Calculated properties

We ran WC on Al2AsGa6P7 (P3m1) and found that its electron effective mass m* is 0.29 m_0. We ran GFN1-xTB (tight binding) on AlAs2B4N3 (Cm) (at 2 GPa) (remark: doubtful: it relaxed to a cell whose proportions differ from the given one's by over 8%) and found that its calculated E_g^dir is 1.231 eV. When a 2D slab of lithium tetrabromoaluminate (on the lattice of LiAlCl4) is calculated with r²SCAN+rVV10, the EA is 3.33 eV. We ran PET-OMat-S (machine-learned potential) on α-PbO2-type tin dioxide and found that its atomic volume is 12.4 Å³/atom. In experiments on SnO2 (P42/mnm), the volume is 11.92 Å³/atom (diffraction). We ran DFT (PBE) on fluorite-type CuAl2 (Fm-3m) and found that its atomic volume is 16.1 Å³/atom. When CuAl2 (I4/mcm) is measured, the volume is 14.96 Å³/atom (diffraction). We ran hybrid DFT (HSE06) on Al7As8Ga (P-4m2) (+3% biaxial strain in the (001) plane) and found that its calculated E_g^dir is 1.786 eV. We ran DFT (LDA) on Co2CuNi2 (R3m) (+1.5% biaxial strain in the (0001) plane, other dimensions held) (remark: doubtful) and found that its average in-plane stress (σ_xx + σ_yy)/2 (tensile > 0) is 8.268 GPa. When tantalum pentoxide (Pbam) is calculated with DFT (PBEsol), the crystallographic density D_x is 6.025 g/cm³, the average nearest-neighbor distance is 1.864 Å, the length of lattice vector a is 5.703 Å, the cell length b is 11.96 Å, the cell parameter along the c axis is 3.572 Å and the average distance from the Ta site to its 4 nearest neighbors is 1.896 Å. Experimentally, Ta2O5 (phase not stated) has a density of 8.2 g/cm³ (printed as specific gravity). When InLi3 (Pm-3m) is calculated with DFT (PBE), the bulk elastic modulus is 23 GPa. We ran DFT (r2SCAN) on AgTlTeO3 (Iba2) and found that its hole effective mass m_h* harmonically averaged over directions is 4.160 m_0. When Bi5Mn9Pr (P63/mmc) is calculated with DFT (PBE), the enthalpy of formation is 0.40 eV/atom. When FeNiPt2 (P4/mmm) (+2% biaxial strain in the (110) plane) is calculated with DFT (PBE), the net magnetization is 1.19 μB per atom. When strontium disilicide (P-3m1) is calculated with WC, the density of electronic states g(E) within roughly 0.2 eV on either side of the Fermi level is 0.223 states/eV per atom, the average v_F is 6.282 10⁵ m/s, the arithmetic mean of the Voigt and Reuss shear moduli is 34.71 GPa, the VRH-averaged elastic modulus E is 86.72 GPa, the single-crystal elastic constant C11 is 128.2 GPa and the single-crystal elastic constant C12 is 48.14 GPa. When BaCd2P2 (P-3m1) is calculated with HSE06@PBE, the calculated E_g^dir is 1.361 eV. In experiments on it, the band gap is 1.46 eV (powder, photoluminescence). When Al4AsSb3 (I-42m) (+2.4% biaxial strain in the (001) plane) is calculated with DFT (PBEsol) (remark: without LO-TO splitting), the top zone-centre optical mode is 333 cm^-1. When AgBrClNa (R3m) is calculated with MACE-MPA-0 (machine-learned potential), the lowest Γ-point phonon frequency excluding acoustic modes (imaginary reported as negative) is 46.06 cm^-1.